First-principles data

NbRu2Ag (P4/mmm) by r2SCAN -> ρ 11.03 g/cm3, nearest-neighbor distance averaged over all atoms 2.742 Å, a 4.051 Å, unit-cell edge length c 3.695 Å, avg. NN distance at the Ag site (12 neighbors) 2.783 Å
GaSiTe3 (C2/m) by r2SCAN+D3(BJ) -> ρ 5.453 g/cm3, nearest-neighbor distance averaged over all atoms 2.533 Å, a 6.868 Å, b lattice parameter 11.91 Å, unit-cell edge length c 7.506 Å, lattice angle β of the conventional cell 107.5 deg
double perovskite Sr2NiReO6 by r2SCAN -> ρ 7.031 g/cm3, nearest-neighbor distance averaged over all atoms 2.072 Å, a 5.514 Å, unit-cell edge length c 8.019 Å, avg. NN distance at the Ni site (6 neighbors) 2.035 Å [lab value: a = 5.545, c = 7.918 Å (neutron diffraction)]
Ba2IrHgN (P4/mmm) by r2SCAN -> ρ 8.709 g/cm3, nearest-neighbor distance averaged over all atoms 2.627 Å, a 5.857 Å, unit-cell edge length c 3.788 Å, avg. NN distance at the Ir site (2 neighbors) 1.894 Å
Pb2SnTiO6 (Fm-3m), +2.25% biaxial strain in the (001) plane by r2SCAN -> ρ 8.470 g/cm3, nearest-neighbor distance averaged over all atoms 2.152 Å, shortest bond length from O to its first coordination sphere 1.922 Å, distance from O to its farthest first-shell neighbor 2.092 Å, strain component in the direction normal to (001) -1.612 %
CTe2 (P-3m1) by r2SCAN+rVV10 -> ρ 7.026 g/cm3, nearest-neighbor distance averaged over all atoms 2.472 Å, a 3.340 Å, unit-cell edge length c 6.536 Å, shortest distance between tellurium and a neighbouring atom 2.472 Å
Ca2In (Cmcm), at 1.5 GPa by r2SCAN -> ρ 3.529 g/cm3, nearest-neighbor distance averaged over all atoms 3.248 Å, shortest bond length from In to its first coordination sphere 3.151 Å, distance from In to its farthest first-shell neighbor 3.977 Å
CsMoBr6 (R-3m) by r2SCAN -> ρ 4.209 g/cm3, nearest-neighbor distance averaged over all atoms 2.664 Å, a 10.21 Å, unit-cell edge length c 9.279 Å, avg. NN distance at the Cs site (12 neighbors) 3.824 Å
Ir7Al (I4/mmm) by PBEsol -> ρ 20.34 g/cm3, nearest-neighbor distance averaged over all atoms 2.690 Å, a 3.816 Å, unit-cell edge length c 15.39 Å, avg. NN distance at the Ir site (12 neighbors) 2.704 Å
SnAs2O7 (P63/m) by HSE06 -> ρ 4.035 g/cm3, nearest-neighbor distance averaged over all atoms 1.712 Å, a 5.207 Å, unit-cell edge length c 13.34 Å, avg. NN distance at the Sn site (6 neighbors) 2.041 Å
2H-InAs by r2SCAN -> ρ 5.530 g/cm3, nearest-neighbor distance averaged over all atoms 2.643 Å, a 4.310 Å, unit-cell edge length c 7.082 Å, avg. NN distance at the As site (4 neighbors) 2.645 Å [lab value: a = 4.274 Å (wurtzite); InAs (sphalerite, F-43m): density = 5.668 g/cm³ (300 K, X-ray density)]
Fe4CoIn5 (P4/mmm) by PBEsol (remark: doubtful) -> ρ 9.343 g/cm3, nearest-neighbor distance averaged over all atoms 2.696 Å, a 3.084 Å, unit-cell edge length c 16.00 Å, avg. NN distance at the In site (8 neighbors) 2.705 Å
ordered HfGa0.75Al0.25 (Pmm2) by r2SCAN -> ρ 10.57 g/cm3, nearest-neighbor distance averaged over all atoms 2.639 Å, a 3.796 Å, b lattice parameter 3.891 Å, unit-cell edge length c 10.10 Å, avg. NN distance at the Hf site (7 neighbors) 2.847 Å
C10CdMn2O10 (P-1) by r2SCAN+rVV10 -> ρ 2.513 g/cm3, nearest-neighbor distance averaged over all atoms 1.268 Å, a 6.045 Å, b lattice parameter 6.063 Å, unit-cell edge length c 9.210 Å, avg. NN distance at the Cd site (2 neighbors) 2.612 Å
NaSnAs (R-3m) by r2SCAN+rVV10 -> ρ 4.739 g/cm3, nearest-neighbor distance averaged over all atoms 2.825 Å, a 4.332 Å, unit-cell edge length c 28.03 Å, avg. NN distance at the Na site (7 neighbors) 3.014 Å
C4H3OsO4P (Cc) by HSE06+D3 -> ρ 2.886 g/cm3, nearest-neighbor distance averaged over all atoms 1.287 Å, a 12.16 Å, b lattice parameter 7.134 Å, unit-cell edge length c 9.341 Å, lattice angle β of the conventional cell 107.3 deg
MnCo7 (Fm-3m), +0.5% biaxial strain in the (110) plane by PBEsol -> ρ 9.165 g/cm3, nearest-neighbor distance averaged over all atoms 2.453 Å, shortest bond length from Mn to its first coordination sphere 2.453 Å, distance from Mn to its farthest first-shell neighbor 2.471 Å, strain component in the direction normal to (110) -0.245 %
Pb2As2S3Po2 (P-3m1) by rVV10 -> ρ 7.149 g/cm3, nearest-neighbor distance averaged over all atoms 2.921 Å, a 4.162 Å, unit-cell edge length c 16.70 Å, avg. NN distance at the As site (6 neighbors) 2.900 Å
Gd3In3Si (Imm2) by PBEsol -> ρ 7.931 g/cm3, nearest-neighbor distance averaged over all atoms 2.856 Å, a 4.057 Å, b lattice parameter 4.468 Å, unit-cell edge length c 19.50 Å, avg. 1NN shell distance (Gd site) 3.243 Å
GeBiSbSe4 (Pm), Pm order with 56% unlike pairs by r2SCAN+rVV10 -> ρ 6.380 g/cm3, nearest-neighbor distance averaged over all atoms 2.745 Å, a 6.978 Å, b lattice parameter 4.029 Å, unit-cell edge length c 13.53 Å, lattice angle β of the conventional cell 100.1 deg
ZnHg3S4 (R3m) by HSE06 -> ρ 6.743 g/cm3, nearest-neighbor distance averaged over all atoms 2.481 Å, a 4.096 Å, unit-cell edge length c 40.44 Å, avg. 1NN shell distance (Zn site) 2.339 Å
BeCu2GeS4 (Aem2) by HSE06 -> ρ 4.024 g/cm3, nearest-neighbor distance averaged over all atoms 2.172 Å, a 7.398 Å, b lattice parameter 7.361 Å, unit-cell edge length c 10.21 Å
Sr5Cd (P4/mmm) by r2SCAN -> ρ 3.149 g/cm3, nearest-neighbor distance averaged over all atoms 3.855 Å, a 4.188 Å, unit-cell edge length c 16.55 Å, avg. NN distance at the Cd site (8 neighbors) 3.522 Å
RbZrBr3 (P63/mmc) by PBEsol -> ρ 4.532 g/cm3, nearest-neighbor distance averaged over all atoms 2.930 Å, a 7.835 Å, avg. NN distance at the Zr site (8 neighbors) 2.790 Å